Benchmark for CoNiSn (P63/mmc)

Volume
- experiment: 12.76 Å³/atom (diffraction)
- calculated, r2SCAN meta-GGA: 13.82 Å³/atom
- calculated, r2SCAN+rVV10: 13.58 Å³/atom